At the r²SCAN level, Gd5Ru2O12 in C2/m, #12 shows a volumetric mass density of 7.59 g/cm^3, a formation energy with respect to competing phases of -29 meV per atom and a cohesion energy of 6.44 eV atom⁻¹.
At the HSE06 level, rubidium beryllium fluoroborate (RbBe2(BO3)F2) in R32, #155 shows a calculated VBM–CBM gap of 7.73 eV. Measurements on it find an optical gap of 8.18 eV (UV absorption edge).
According to r2SCAN+rVV10, diantimony pentoxide (Sb2O5) in C2/c, #15 has a calculated min. direct gap of 1.45 eV.
According to r²SCAN, NaAlTiO4 in Pm (no spin) has a V/N of 9.9 Å³ per atom.